[HSE06] ferroelectric LiNbO3 [R3c], -0.5% biaxial strain in the (11-20) plane: computed smallest direct gap = 5.151 eV, energy relative to the unstrained cell = 0.420 meV/atom, mean in-plane stress, positive in tension = -1.271 GPa; vs experimental value: unstrained LiNbO3 (R3c): smallest direct gap = 4.12 eV (optical absorption)